Calculated properties

Crystal & Symmetry & System & Theory & Remark & Calculated bandgap energy [eV] & observed \\
\hline
monoclinic SiO$_{2}$ & Cc & under 6 GPa pressure & HSE06@PBE & - & 7.97 & SiO2 (quartz, P3121) at ambient pressure: band gap = 9.0 eV (approximate) \\
rocksalt TlBr & - & - & GW (G₀W₀@PBE) & - & 3.09 & TlBr (Pm-3m): band gap = 2.68 eV \\
half-Heusler YPtSb & - & under 2 GPa pressure & DFT (LDA) & - & 0.57 & YPtSb (F-43m) at ambient pressure: band gap = 0.16 eV (high-temperature resistivity) \\
B1 CaS & - & (001)-plane biaxial strain: +1.5% & GW (G₀W₀@PBE) & - & 4.10 & unstrained CaS (Fm-3m): band gap = 4.41 eV \\
tetragonal NaZnAs (sodium zinc arsenide) & P4/nmm & - & WC & - & 0.42 & - \\
tetragonal Sr-In compound SrIn$_{4}$ & I4/mmm & - & DFT-r2SCAN & - & 0.00 & - \\
rock-salt RbCl & Fm-3m & at 1 GPa & SCAN & - & 5.72 & RbCl (rocksalt, Fm-3m) at ambient pressure: band gap = 8.2 eV (80 K, direct, Γ15(3/2)-Γ1 interband threshold, optical absorption) \\
C & Fd-3m & -0.8% biaxial strain in the (001) plane & GW (G₀W₀@PBE) & - & 5.38 & unstrained C (diamond, Fd-3m): band gap = 5.5 eV (300 K) \\
high-pressure rhombohedral KO$_{3}$Cl & - & - & PBE0 & - & 7.59 & KO3Cl (P21/m): band gap = 8.0 eV (reflection and photoemission yield spectra) \\
zincblende ZnS & F$\bar{4}$3m & - & DFT-HSE06 & - & 3.47 & band gap = 3.6 eV (sphalerite, at Γ) \\
rocksalt MgS & Fm$\bar{3}$m & [110]–[001] shear strain: +4.5% & HSE06@PBE & - & 3.64 & - \\
ZnO & F-43m & +1% biaxial strain in the (111) plane & GW (G₀W₀@PBE) & - & 1.76 & unstrained ZnO (zinc blende, F-43m): band gap = 3.27 eV \\
hexagonal Li3P & P63/mmc & -1% biaxial strain in the (11-20) plane & GW (G₀W₀@PBE) & - & 1.41 & - \\
cubic BAs & F-43m & -1.2% biaxial strain in the (001) plane & GW (G₀W₀@PBE) & - & 1.62 & unstrained BAs (cubic (zinc blende), F-43m): band gap = 1.82 eV (single crystal, 300 K, UV-visible absorption) \\
tetragonal Nb$_{2}$Hf$_{2}$C$_{3}$ (niobium hafnium carbide) & I4/mmm & in the Nb$_{2}$W$_{2}$C$_{3}$ lattice & DFT-PBEsol & - & 0.00 & - \\
sphalerite-type CdSe & - & (001)-plane biaxial strain: -0.8% & rSCAN & - & 1.02 & unstrained CdSe (zincblende, F-43m): band gap = 1.7 eV (300 K) \\
A15 Mo$_{3}$Al & Pm$\bar{3}$n & - & DFT-r2SCAN & - & 0.00 & band gap = 0 eV (a metal, no gap) \\
hcp Zn & P63/mmc & +3% biaxial strain in the (11-20) plane & DFT-PBEsol & - & 0.00 & unstrained Zn (P63/mmc): band gap = 0 eV (a metal, no gap) \\
In3AlN4 & R-3m & - & PBE0 & - & 2.48 & - \\
trigonal GaAlAs$_{2}$ (gallium aluminum arsenide) & P3m1 & - & HSE06@PBE & - & 1.46 & - \\
α-Mg$_{3}$Sb$_{2}$ & - & (0001)-plane biaxial strain: +3% & DFT-PBE & - & 0.00 & unstrained Mg3Sb2 (P-3m1): band gap = 0.8 eV \\
cubic Lu-Zn-Sn compound LuZnSn & F$\bar{4}$3m & in the LuAuSn lattice & optB88-vdW & - & 0.00 & - \\
tetragonal InGaN$_{2}$ (indium gallium nitride) & P$\bar{4}$m2 & uniaxial ε_[001] = +2.4%, ε$_{⊥}$ = 0 & PW91 & doubtful: the gap is so narrow that the bands may be crossed or inverted & 0.06 & In0.5Ga0.5N (alloy, wurtzite, P63mc): band gap = 1.75 eV (film, 295 K, optical absorption) \\
zinc-blende GaP & F-43m & at 2 GPa & B3LYP & - & 2.83 & GaP (zinc blende, F-43m) at ambient pressure: band gap = 2.26 eV (indirect) \\
hexagonal-diamond Ge & P6$_{3}$/mmc & under 3 GPa pressure & GFN1-xTB (tight binding) & - & 0.00 & - \\
fergusonite LaNbO$_{4}$ & - & - & PBE0@PBE & - & 6.30 & band gap = 4.35 eV (monoclinic fergusonite, powder, UV-vis diffuse reflectance) \\
rhombohedral Ni-Al compound NiAl$_{3}$ & R$\bar{3}$m & - & r2SCAN+rVV10 & - & 0.00 & NiAl3 (Pnma): band gap = 0 eV (metallic, no gap) \\
rocksalt RbBr & - & under 3 GPa pressure & GW (G₀W₀@PBE) & - & 7.10 & RbBr (rocksalt, Fm-3m) at ambient pressure: band gap = 7.4 eV \\
C15 ZrZn2 & Fd-3m & -1% uniaxial strain along [001] & WC & - & 0.00 & unstrained ZrZn2 (Fd-3m): band gap = 0 eV (a metal, no gap) \\
trigonal ScAl$_{3}$N$_{4}$ (scandium aluminum nitride) & P3m1 & in the GaAl$_{3}$N$_{4}$ lattice & GW (G₀W₀@PBE) & - & 4.43 & - \\
rhombohedral GeC & R$\bar{3}$m & uniaxial [0001] strain of +1.2% & HSE06@PBE & - & 1.04 & - \\
YSi2 & P6/mmm & on the lattice of YGa2 & LAK & - & 0.00 & unstrained YSi2 (phase not stated): band gap = 0 eV (metallic, no gap) \\